First-principles data

Within vdW-DF-cx, trigonal Ge2Mo3C3Sn2 in P3m1, #156 is found to have a theoretical energy band gap of 0.00 eV.
cubic CsPbBr3 (under uniaxial strain of -1.6% in the [111] direction) was studied in GGA-PBEsol, where its theoretical energy band gap equals 1.32 eV.
Within GGA-PBEsol, trigonal Ge2SbGaTe5 in P3m1, #156 is found to have a D(E) averaged from about 0.2 eV below to about 0.2 eV above EF of 0.291 states/eV per atom.
tetragonal BaCaTi2O6 in P4/mmm, #123 (biaxially strained by +3% in the (001) plane) was studied in GGA-PBEsol, where its average volume per atom equals 12.5 Å³/atom.
Within GGA-PBEsol, trigonal HgMg3S2Se2 in P3m1, #156 is found to have a softest optical mode frequency at q = 0 (negative if unstable) of 28.28 cm-1.
Within LDA, tetragonal InAgTe2 in P-421m, #113 is found to have a ΔEf of -0.10 eV per atom. In experiments on InAgTe2 (I-42d), the formation enthalpy is -123 kJ/mol, or -0.3187 eV/atom.
tetragonal Ca4BiAs in I4mm, #107 (under 2 GPa) was studied in GGA-PBEsol (remark: without LO-TO splitting), where its top zone-centre optical mode equals 236 cm-1.
hexagonal WS3 in P6/mmm, #191 was studied in PBE+D3(BJ), where its D_calc equals 4.243 g/cm³, its average nearest-neighbor distance ⟨dNN⟩ equals 2.330 Å, its a-axis lattice constant equals 9.040 Å, its lattice parameter c equals 4.646 Å and its closest interatomic contact involving tungsten equals 2.323 Å.
Within GGA-PBE, MnFe5Sn2Ge2 in Cm (+3% uniaxial strain along [100], other dimensions held) is found to have a D(E) averaged from about 0.2 eV below to about 0.2 eV above EF of 0.583 states/eV per atom, a spin polarization near the Fermi level of -5.98 %, a largest atomic spin magnetic moment of 2.203 Bohr magnetons, a total energy per atom referenced to zero strain of 9.916 meV per atom and an applied uniaxial stress (σ > 0 for tension) of 6.466 GPa.
Within PBE+D3, rhombohedral ordered AlAs0.5Sb0.5 in R3m, #160 (biaxially strained by +1.5% in the (0001) plane) is found to have an average volume per atom of 27.1 Å³/atom.
Within r²SCAN, alpha-LiAlO2 in R-3m (-1% uniaxial strain along [0001]) is found to have an average volume per atom of 7.9 Å³/atom. When unstrained LiAlO2 (P41212) is measured, the volume is 10.52 Å³/atom (diffraction).
Within GGA-PBE, monoclinic HfNb2MoN4 in Cm, #8 (under uniaxial strain of +0.75% in the [001] direction) is found to have an average volume per atom of 10.8 Å³/atom.
Within PBE0@PBE, double perovskite Ba2CaTeO6 (under 3 GPa) is found to have a theoretical energy band gap of 6.16 eV.
Within AM05, Cd2SnSiO6 in R3 (-3.6% biaxial strain in the (10-10) plane, other dimensions held) (remark: doubtful) is found to have a reciprocal of the direction-averaged inverse hole effective mass of 1.950 m0.
Within PET-OMAD-S (machine-learned potential), Nb2Cr2CN in P4mm (-2.25% biaxial strain in the (001) plane) is found to have a total energy per atom referenced to zero strain of 22.57 meV per atom and an average in-plane stress (σxx + σyy)/2 (tensile > 0) of -15.44 GPa.
Au2AgSb in P-6m2 was studied in r²SCAN (remark: doubtful: it includes the strain energy of another functional's geometry), where its ΔEf equals 0.05 eV per atom.